Calculated properties

Task: estimate the PBEsol result for the (112̄0) surface of La₂LuScO₆ (space group P6̄m2) (3.8 Å slab).
Answer: electron affinity 1.97 eV

Q: What does HSE06 give for the (100) surface of CaCuPtGe₂ (space group I4̄m2) (4.2 Å slab) (remark: doubtful: it includes the strain energy of another functional's geometry)?
A: The surface energy is 0.88 J/m².

Task: estimate the r2SCAN+D3(BJ) result for gallium at the indium position in AuInSn (space group F4̄3m) (site fraction 1/8) (remark: doubtful).
Answer: density of states within about 0.4 eV of the Fermi level 0.282 states/eV per atom

Task: estimate the PBEsol result for the (110) surface of Cs5AgBr4 (space group I4/mmm) (10.8 Å film).
Answer: surface energy 0.09 J/m²

Q: What does PBEsol give for gallium at the indium position (site 1 of 2) in Au₁₂CuIn₃ (space group P4/mmm) (site fraction 1/6)?
A: The density of states within about 0.4 eV of the Fermi level is 0.329 states/eV per atom.

Q: What does TASK give for the (11-20) surface of MgPb4S2Se3 (space group R3m) (6.2 Å film) (remark: doubtful: the cells may differ in a second way, such as a distortion that only some of them made, so their differences needn't come from the stated change)?
A: The electron affinity is 3.17 eV.

Task: estimate the PET-OMat-S (machine-learned potential) result for the (10-10) surface of LaRh2NiGa4 (space group R-3m) (3.6 Å film).
Answer: surface energy 1.23 J/m²

Q: What does PBEsol give for KO3I (space group P21/m) (remark: doubtful)?
A: The formation energy is -1.07 eV per atom.
Measurements on it find a formation enthalpy of -508.2 kJ/mol (monoclinic, 298 K).

Q: What does PBEsol give for a neutral Hg vacancy in MgCd2HgSe4 (space group Pmm2) (32-atom cell)?
A: The computed widest gap near the Fermi level is 0.714 eV and the computed gap between filled and empty levels is 0.000 eV.

Task: estimate the PBEsol result for the (311) surface of Au3Cu (space group Pm-3m) (3.6 Å film).
Answer: work function 4.97 eV

Q: What does LDA give for the (110) surface of Ni₃Cu (space group P4/mmm) (8.7 Å slab)?
A: The density of states within about 0.2 eV of the Fermi level is 1.649 states/eV per atom, the spin polarisation near the Fermi level is -71.67 % and the largest spin moment on one atom is 0.685 μB.

Q: What does r2SCAN give for the (010) surface of HgZn₃SSe₃ (space group Cm) (10.0 Å slab)?
A: The surface energy is 0.35 J/m².

Q: What does HSE06 give for hydrogen at the oxygen position in zinc(II) oxide (space group F4̄3m) (doped with 25% hydrogen)?
A: The computed widest gap near the Fermi level is 3.236 eV and the computed gap between filled and empty levels is 0.000 eV.
Measurements on undoped ZnO (zinc blende, F-43m) find a band gap of 3.27 eV.

Q: What does TM give for a neutral Cl interstitial in Cs2SeF2Cl4 (space group I4/mmm) (36-atom cell, from the pure elements) (remark: doubtful: it includes the strain energy of another functional's geometry)?
A: The formation energy is 0.86 eV.

Task: estimate the r2SCAN+D3(BJ)-ATM result for the (100) surface of V7Mo2 (space group C2/m) (4.5 Å film).
Answer: work function 3.64 eV

Q: What does SOGGA give for Li₈Te₃SeO₁₆ (space group P2)?
A: The computed band gap is 2.17 eV.

Q: What does MACE-MPA-0 (machine-learned potential) give for YbNi₄P₂ (space group P4₂/mnm)?
A: The volume is 12.8 Å³ per atom.
Measurements on YbNi4P2 (P42/mnm) find a volume of 12.75 Å³/atom (diffraction).

Q: What does HSE06 give for chlorine at the oxygen position (next to 2 Ca and 3 Ti) in CaTi₂O₄ (space group Cmcm) (site fraction 1/24)?
A: The density of states within about 0.4 eV of the Fermi level is 0.119 states/eV per atom.

Task: estimate the BEEF-vdW result for beryllium at the iron position in tetragonal iron disilicide (site fraction 1/8).
Answer: substitution energy 2.08 eV

Q: What does PBEsol give for MgRh2Pt (space group P4/mmm)?
A: The density of states within about 0.4 eV of the Fermi level is 0.873 states/eV per atom.

Task: estimate the PBEsol result for the (110) surface of MnFeNi₂ (space group Pmmm) (6.0 Å slab) (remark: not the ground state).
Answer: mean distance to the nearest neighbour 2.425 Å, distance between the film's outermost nuclei 4.459 Å and shortest distance between two atoms 2.406 Å

Task: estimate the r2SCAN+D3(BJ)-ATM result for a neutral antimony-site vacancy in La₅Ir₂Sb (space group Fmmm) (32 atoms/cell).
Answer: density of states within about 0.4 eV of the Fermi level 0.875 states/eV per atom

Q: What does r2SCAN give for La8Zn (space group I4/mmm)?
A: The density of states within about 0.2 eV of the Fermi level is 1.396 states/eV per atom.

Q: What does SevenNet-0 (machine-learned potential) give for a neutral oxygen-site vacancy (5-fold site) in SrAuO₂ (space group C2/m) (relative to the pure elements, supercell of 24 atoms)?
A: The formation energy is 2.29 eV.

Task: estimate the r2SCAN+rVV10 result for the (112̄0) surface of MgCuP (space group P6₃mc) (7.9 Å slab).
Answer: ionization energy 4.31 eV

Task: estimate the SCAN+rVV10 result for LiLa₂FeO₆ (space group R3̄) (remark: not the ground state).
Answer: largest spin moment on one atom 2.449 μB

Q: What does MACE-MPA-0 (machine-learned potential) give for Hg₄AgPd₄ (space group I4/mmm)?
A: The volume is 18.4 Å³ per atom.

Q: What does LDA give for the (110) surface of VW₃ (space group Fm3̄m) (6.6 Å slab) (remark: doubtful)?
A: The density of states within about 0.2 eV of the Fermi level is 1.032 states/eV per atom.

Task: estimate the r2SCAN result for the (101̄0) surface of Fe₆SiGe₂ (space group P6̄2m) (5.6 Å slab).
Answer: work function 4.66 eV

Q: What does LDA give for HgAlGaTe₂Se₂ (space group P1)?
A: The electron effective mass is 0.12 electron masses.

Q: What does r2SCAN give for iron at the cobalt position in CoSnF₆ (space group R3̄) (site fraction 1/4)?
A: The lattice constant a is 5.176 Å, the lattice constant c is 13.89 Å, the mean distance from the doped site to its 6 nearest neighbours is 2.042 Å and the change in volume per atom is 0.695 %.

Q: What does rev-vdW-DF2 give for In₂Sb₄TeSe₇ (space group Pm)?
A: The formation energy is -0.29 eV per atom.